Experiment gives C1 Cs1 F1 O3 Pb1 (P-6m2) a band gap of 4.1 eV (experimental value quoted from Tran et al. 2014). Calculations on hexagonal C1 Cs1 F1 O3 Pb1 (space group P6̄m2, No. 187) with r²SCAN yield a calculated widest gap near the Fermi level of 3.976 eV and a calculated gap between filled and empty levels of 3.976 eV. With HSE06, we obtain for Se_As (next to 3 Al and 1 Ga) in trigonal Al5 As3 Ga1 Sb3 (space group P3m1, No. 156) (1 in every 12 substituted) a calculated widest gap near the Fermi level of 0.433 eV and a calculated gap between filled and empty levels of 0.000 eV.